DFT results

| Compound | Symmetry | Case | Theory | Remark | Result | observed |
|---|---|---|---|---|---|---|
| tetragonal NiO | P42/mmc, #131 | at the lattice parameters of CuO | PBEsol | - | largest spin moment on one atom 0.000 μB | unstrained NiO (rocksalt (cubic), antiferromagnetic, Fm-3m): ordered moment 1.77 μB (for Ni) |
| rhombohedral Cr2Se3 | R-3 | +2.4% biaxial strain in the (0001) plane, other dimensions held | PBE | - | largest spin moment on one atom 2.913 μB; energy relative to the unstrained cell 9.013 meV/atom; mean in-plane stress, positive in tension 3.153 GPa | unstrained Cr2Se3 (R-3): ordered moment 2.6 μB (for Cr, 6.5 K, quoted from the magnetic structure study of Adachi et al.) |
| tetragonal KMn4F13 | I-4, #82 | - | r2SCAN | - | largest spin moment on one atom 3.780 μB | - |
| MnSbSe2I | C2/m | - | PBE | - | largest spin moment on one atom 4.316 μB | - |
| trigonal K3LuV2O8 | P-3m1, #164 | - | r2SCAN | - | largest spin moment on one atom 0.000 μB | - |
| rhombohedral LiFePO4 | R-3, #148 | +4.5% biaxial (0001) strain at constant perpendicular cell length | PBE | not the ground state | largest spin moment on one atom 3.369 μB; energy relative to the unstrained cell 28.21 meV/atom; mean in-plane stress, positive in tension 7.863 GPa | unstrained LiFePO4 (olivine, orthorhombic, Pnma): ordered moment 4.09 μB (for Fe, quoted from earlier work) |
| orthorhombic MnNiSnO4 | Imma, #74 | - | r2SCAN | - | largest spin moment on one atom 4.450 μB | - |
| orthorhombic Gd2Co3Ge5 | Ibam, #72 | - | PBE+U | - | largest spin moment on one atom 6.900 μB | - |
| tetragonal CoZnO2 | P-4m2, #115 | - | PBEsol | - | largest spin moment on one atom 2.096 μB | - |
| hexagonal ordered MnS0.5Se0.5 | P-6m2, #187 | +2% [1-100] uniaxial strain, lateral dimensions fixed | PBE | - | largest spin moment on one atom 3.636 μB | - |
| GdInPb | P63/mmc | on the lattice of GdAgPb | PBE | - | largest spin moment on one atom 6.738 μB | - |
| trigonal HfCrO2 | P321, #150 | - | PBEsol | doubtful | largest spin moment on one atom 2.654 μB | - |
| orthorhombic KCrVO4 | Pmmn, #59 | - | PBE+U | - | largest spin moment on one atom 2.940 μB | - |
| AuCrO2 | C2/m | - | r2SCAN | - | largest spin moment on one atom 2.805 μB | - |
| VNbO4 | P-4m2 | - | WC | - | largest spin moment on one atom 1.406 μB | - |
| rhombohedral GdYBi2 | R-3m, #166 | - | r2SCAN | - | largest spin moment on one atom 7.078 μB | - |
| cubic Rb2MnF6 | Fm-3m, #225 | - | AM05 | - | largest spin moment on one atom 2.627 μB | - |
| NiBr2 | - | isolated sheet | rSCAN | - | largest spin moment on one atom 1.519 μB | - |
| Ca2Cr2O5 | Pbam | +2% biaxial strain in the (001) plane | HSE06 | not the ground state | largest spin moment on one atom 2.836 μB | - |
| CdCo3O4 | P-4m2 | - | PBE | not the ground state | largest spin moment on one atom 2.491 μB | - |
| triclinic Na2CoRe2O8 | P-1, #2 | - | r2SCAN | - | largest spin moment on one atom 2.250 μB | - |
| trigonal Sr5Cr5O14 | P-3m1, #164 | - | PBE+U | - | largest spin moment on one atom 2.850 μB | - |
| CrAsO4 | Pnma | - | r2SCAN | - | largest spin moment on one atom 2.890 μB | - |
| rhombohedral CoTiO3 | R-3, #148 | -1.5% (10-10) biaxial strain | PBE | - | largest spin moment on one atom 2.427 μB; energy relative to the unstrained cell 3.767 meV/atom; mean in-plane stress, positive in tension -3.901 GPa | CoTiO3 (R-3): ordered moment 3.08 μB (for Co, at 1.5 K, by neutron diffraction, on a powder) |